We ran DFT (PBEsol) on SbNbO4 (space group P21/c) and found that its cell volume per atom is 13.6 Å³ per atom. In the lab, SbNbO4 (Pna21) shows a volume of 13.47 Å³/atom (diffraction).